First-principles data

1. CrCsO₃Rb in No. 64: r²SCAN net moment 0.0 μB/atom
2. Mn2CuZn in P4/mmm: GGA-PBE (remark: not the ground state) net moment 1.7 μB/atom
3. monoclinic MnSb2S4 in C2/m, +1.5% biaxial strain in the (001) plane: LDA+U net moment 0.7 μB/atom
4. MnPSe₃ in No. 12: rev-vdW-DF2 net moment 0.0 μB/atom
5. Cr₂O₉SrTa₂ in No. 41: PBE+U net moment 0.4 μB/atom
6. F₆K₂Rh in No. 164: HSE03 net moment 0.1 μB/atom
7. CoMnNi₆ in No. 166, at 4 GPa: GGA-PBEsol net moment 1.0 μB/atom
8. O₆TiY₃ in No. 189, +1.5% equibiaxial strain in (0001): GGA-PBEsol net moment 0.1 μB/atom
9. NbCrN2 in P-6m2: r²SCAN net moment 0.2 μB/atom
10. Nb3VSe4Te4 in P3m1: PBE+D3(BJ) net moment 0.1 μB/atom
11. Co3Pd5Ni2 in P3m1, at 2.5 GPa: GGA-PBE net moment 0.8 μB/atom
12. Cl₂P₂SbV in No. 187, at the lattice parameters of SbVP₂Br₂: PBE+D3(BJ) net moment 0.0 μB/atom
13. PbNiCl4 in C2/m, -4.5% biaxial strain in the (100) plane, other dimensions held: rev-vdW-DF2 net moment 0.3 μB/atom
14. HfNbO₈Ti₂ in No. 65: optB88-vdW net moment 0.1 μB/atom
15. Co in Fm-3m: DFT-LDA net moment 1.5 μB/atom; vs experiment: saturation moment per atom 1.739 μB (fcc)
16. B2 CoHf in No. 221: GGA-PBEsol net moment 0.3 μB/atom
17. B₄Ni₂Rh₃ in No. 194: GGA-PBE net moment 0.0 μB/atom
18. B₂Fe₄GeMn in No. 140: GGA-PBE net moment 1.1 μB/atom
19. Fe₃Si in No. 221: r²SCAN net moment 1.9 μB/atom; vs experiment: Fe3Si (Fm-3m): net moment 1.2 μB/atom (roughly)
20. Co₄Cu₃FeMn₄Ni₄ in No. 107, at 5 GPa: GGA-PBE net moment 1.3 μB/atom
21. FeI₃O₉ in No. 173: optB88-vdW (remark: not the ground state; doubtful) net moment 0.4 μB/atom
22. MnNiP in P-62m: TPSS net moment 0.8 μB/atom
23. Bi₂FeO₆Sc in No. 146, +2.4% axial strain in the [0001] direction: PBEsol+U net moment 0.5 μB/atom
24. Bi₂CoPd₃Sn₂ in No. 36: GGA-PBE net moment 0.0 μB/atom
25. MnO₈RhSr₄ in No. 123: r²SCAN net moment 0.3 μB/atom
26. CoLuMnO₄ in No. 160, -3% equibiaxial strain in (0001): GGA-PBE net moment 1.0 μB/atom
27. NiO, sheet, in-plane εxx = εyy = -1%: PW91 net moment 0.6 μB/atom
28. VSeTe, sheet, on the lattice of MoSeTe: GGA-PBE net moment 0.3 μB/atom
29. CrMnSi₂ in No. 4, +3% axial strain in the [010] direction: GGA-PBEsol net moment 0.5 μB/atom
30. Ni₂Pd in No. 164: GGA-PBE net moment 0.6 μB/atom
31. CoMoSi₄ in No. 65: r²SCAN net moment 0.3 μB/atom
32. Al₇Bi₄FeO₁₈ in No. 3: PBE+U net moment 0.2 μB/atom